TiZnIn2 (space group P4/mmm); DFT-PBEsol; bulk modulus: 96 GPa
B2 CoAl (space group Pm-3m), Hf substituting for Al, 12.5% Hf; DFT-HSE06; density of states within about 0.4 eV of the Fermi level: 0.319 states/eV per atom; spin polarisation near the Fermi level: 2.28 %; largest spin moment on one atom: 0.870 μB
CaY2Te3 (space group P-3m1); vdW-DF-cx; density of states within about 0.4 eV of the Fermi level: 0.402 states/eV per atom
tetragonal Zr₄FeCo (space group I422, #97), hafnium substitutional on zirconium, 1 in 16; SOGGA (remark: doubtful: it includes the strain energy of another functional's geometry); substitution energy: -0.07 eV
trigonal discandium carbide (Sc₂C) (space group P3̄m1, #164), hafnium substitutional on scandium, 1 in 18; DFT-r2SCAN; density of states within about 0.4 eV of the Fermi level: 0.749 states/eV per atom
orthorhombic TaRhSi (space group Pnma, #62); r²SCAN+D3(BJ); volume: 14.3 Å³ per atom; vs expt.: volume = 14.51 Å³/atom (diffraction)
tetragonal Ag₇Cu₃ (space group P4/mmm, #123); MACE-MPA-0 (machine-learned potential); elastic constant C44: 46.73 GPa; Poisson's ratio (Hill average): 0.358; longitudinal speed of sound in a polycrystal: 3.633 km/s; transverse speed of sound in a polycrystal: 1.710 km/s; elastic Debye temperature: 226.2 K
tetragonal Hg₂GePbP₄ (space group I4̄, #82); MS1; calculated band gap: 0.00 eV
Nb6CS7 (space group Pm), far pair; DFT-PBEsol; density of states within about 0.4 eV of the Fermi level: 0.433 states/eV per atom
tetragonal La₂PdGa (space group P4/mmm, #123), (110)-oriented surface, 12.9 Å film; DFT-HSE06; calculated band gap: 0.00 eV
rhombohedral CaYB₂O₆ (space group R3̄, #148); SCAN; density of states within about 0.4 eV of the Fermi level: 0.513 states/eV per atom
trigonal Ti₃Fe₈Pt (space group P3m1, #156), neutral titanium-on-iron antisite defect (site 2 of 4), 36-atom cell, from the pure elements; DFT-PBEsol; formation energy: -0.41 eV
orthorhombic Ca₃MgIn (space group Cmcm, #63), (001)-oriented surface, 8.2 Å film; DFT-r2SCAN; surface energy: 0.63 J/m²
trigonal Ba₂SrS₃ (space group P3̄m1, #164), (101̄0)-oriented surface, 11.4 Å film; DFT-HSE06; calculated smallest direct gap: 2.221 eV
tetragonal Ni₅GaSe₈ (space group I4̄m2, #119), phosphorus substitutional on selenium (next to 1 Ga and 3 Ni), 1 in 16; DFT-PBEsol; density of states within about 0.4 eV of the Fermi level: 0.603 states/eV per atom
cubic ZrAg₂In (space group Fm3̄m, #225), (110)-oriented surface, 4.7 Å film; rev-vdW-DF2; density of states within about 0.2 eV of the Fermi level: 0.816 states/eV per atom